When PtS$_{3}$Se$_{3}$Sn$_{2}$ (space group P3m1) (+2.4% uniaxial strain along [0001]) is calculated with PET-OMat-S+D3(BJ) (machine-learned potential), the energy relative to the unstrained structure is 1.141 meV/atom and the uniaxial stress (tension positive) is 0.649 GPa.
We ran r²SCAN on MgO$_{2}$V (space group C2/m) (-1% uniaxial strain along [100]) and found that its magnetic moment is 0.00 μB/atom.
We ran PET-OMat-S (machine-learned potential) on N$_{3}$Ta$_{4}$ (space group I4/mmm) (+2.4% uniaxial strain along [001], other dimensions held) and found that its min. optical phonon freq. at Γ (imag. as negative) is 82.16 cm⁻¹.
We ran PET-OMAD-S+D3(BJ) (machine-learned potential) on CSe$_{2}$ (space group Cmce) (remark: doubtful: it relaxed to a cell whose proportions differ from the given one's by over 8%) and found that its atomic volume is 24.5 Å³/atom.
We ran r²SCAN on AgInSSe (space group Pm) and found that its N(E) within ~0.4 eV of E$_{F}$ is 0.064 states/eV per atom, its highest zone-center phonon frequency of the computed cell is 344.8 cm⁻¹ and its formation energy referenced to the Pmn21 phases of AgInS$_{2}$ and AgInSe$_{2}$ is 2.771 meV/atom.
When purple plague (AuAl2) (space group Fm-3m) (-1.2% biaxial strain in the (001) plane) is calculated with r2SCAN+SOC, the N(E) within ~0.2 eV of E$_{F}$ is 0.282 states/eV per atom and the mean Fermi speed is 10.63 10⁵ m/s.
We ran GGA-PBEsol on Au2In (space group Cmcm) and found that its atomic volume is 19.0 Å³/atom.
We ran HSE12s on CdCu$_{2}$S$_{2}$SnTe$_{2}$ (space group Fmm2) (at 1 GPa) and found that its calculated E$_{g}$ is 0.66 eV.
We ran r²SCAN on Cr$_{5}$MoSi$_{2}$ (space group P$\bar{4}$m2) and found that its mass per unit volume is 7.213 g/cc, its mean nearest-neighbor separation is 2.321 angstrom, its unit-cell edge length a is 4.540 angstrom, its length of lattice vector c is 4.603 angstrom, its average distance between Mo and its 14 nearest neighbours is 2.658 angstrom and its average distance between Cr and its 14 nearest neighbours is 2.649 angstrom.
We ran DSH on Al$_{3}$O$_{8}$ScZn$_{2}$ (space group R$\bar{3}$m) (on the lattice of Zn2ScGa3O8) and found that its calculated minimum direct band gap is 6.491 eV.
We ran BEEF-vdW on S$_{4}$SeSn (space group P2/m) and found that its calculated minimum direct band gap is 1.543 eV.
When Pb$_{4}$S$_{3}$Se$_{3}$Zn$_{2}$ (space group C2/m) is calculated with HSE12s+SOC (remark: doubtful: the gap is so narrow that the bands may be crossed or inverted), the calculated E$_{g}$ is 0.06 eV.
When TiS (space group P63/mmc) (-0.8% biaxial strain in the (10-10) plane) is calculated with GGA-PBEsol (remark: without LO-TO splitting), the highest optical phonon frequency at Γ is 370 cm⁻¹.
We ran HSE on Fe$_{2}$NiSn (space group F$\bar{4}$3m) and found that its calculated E$_{g}$ is 0.00 eV.
We ran rVV10 on Ga$_{4}$Ge$_{3}$SiTe$_{4}$ (space group Cm) and found that its polycrystalline shear modulus in the Voigt-Reuss-Hill approximation is 20.44 GPa, its modulus of elasticity (Hill average) is 50.77 GPa, its highest zone-center phonon frequency of the computed cell is 364.6 cm⁻¹, its formation energy referenced to the R$\bar{3}$m phases of GaGeTe and GaSiTe is 2.581 meV/atom and its polycrystalline Poisson's ratio ν (Hill average) is 0.242.
When Y2In2BN5 (space group R-3m) is calculated with HISS (remark: without LO-TO splitting), the highest optical phonon frequency at Γ is 767 cm⁻¹.
We ran r²SCAN on LaSeF (space group P4/nmm) (on the lattice of YSeF) (remark: without LO-TO splitting) and found that its highest optical phonon frequency at Γ is 364 cm⁻¹.
We ran HSE12s on AuCa$_{4}$Cu$_{3}$Ga$_{2}$ (space group Cm) and found that its N(E) within ~0.4 eV of E$_{F}$ is 0.380 states/eV per atom and its formation energy referenced to the Immm phases of Ca$_{2}$Cu$_{2}$Ga and Ca$_{2}$Au$_{2}$Ga is -10.41 meV/atom.
We ran BEEF-vdW on CdGe$_{2}$MgP$_{4}$ (space group I$\bar{4}$) and found that its directional harmonic mean hole mass ⟨1/m$_{h}$*⟩⁻¹ is 0.251 m_e.
As measured, unstrained PdTe (P63/mmc) has a volume of 21.17 Å³/atom (diffraction). We ran N12 on kotulskite (PdTe) (+1% biaxial strain in the (0001) plane) and found that its atomic volume is 21.2 Å³/atom.
We ran LDA on MnAu5 (space group P-62m) (at 3 GPa) and found that its magnetic moment is 0.70 μB/atom.
When InAsO4 (space group I41/a) is calculated with GGA-PBEsol (remark: doubtful), the directional harmonic mean hole mass ⟨1/m$_{h}$*⟩⁻¹ is 2.761 m_e.
We ran OFR2 on Cu$_{2}$S$_{2}$Se$_{2}$SnZn (space group Fmm2) (remark: doubtful: it includes the strain energy of another functional's geometry) and found that its formation energy from the elements is -0.47 eV per atom.
We ran r²SCAN on Al$_{3}$InP$_{4}$ (space group P3m1) and found that its unit-cell edge length a is 3.937 angstrom, its length of lattice vector c is 12.97 angstrom, its mass per unit volume is 3.047 g/cc and its mean nearest-neighbor separation is 2.392 angstrom.
We ran LDA on AgGa$_{2}$LiSe$_{4}$ (space group I$\bar{4}$) and found that its formation energy from the elements is -0.65 eV per atom.
We ran vdW-DF2 on ZrPt2S2Se4 (space group P3m1) (+4.5% shear strain between [11-20] and [1-100]) and found that its energy relative to the unstrained structure is 6.801 meV/atom and its shearing stress is 1.942 GPa.
When Cd$_{2}$MgSSe$_{2}$ (space group Immm) is calculated with HSE (remark: doubtful), the effective mass of electrons is 0.23 m_e.
When chalcopyrite BCuS$_{2}$ (+1.5% biaxial strain in the (100) plane) is calculated with r²SCAN, the energy relative to the unstrained structure is 3.662 meV/atom and the average in-plane stress (tensile positive) is 2.750 GPa.
Experimentally, unstrained S2Zr (1T, P-3m1) has a band gap of 1.68 eV. When S$_{2}$Zr (space group R$\bar{3}$m) (+3% biaxial strain in the (0001) plane) is calculated with evGW0@r2SCAN, the calculated E$_{g}$ is 1.95 eV.
When Ga$_{4}$InMgS$_{8}$ (space group F$\bar{4}$3m) is calculated with CHGNet 0.3.0 (machine-learned potential), the atomic volume is 20.7 Å³/atom.
When Al$_{2}$Ga$_{2}$P$_{3}$Sb (space group R3m) is calculated with HSE, the calculated E$_{g}$ is 0.60 eV.
We ran PET-OMat-S (machine-learned potential) on NOSb (space group Cc) (-0.5% biaxial strain in the (001) plane) and found that its atomic volume is 20.8 Å³/atom.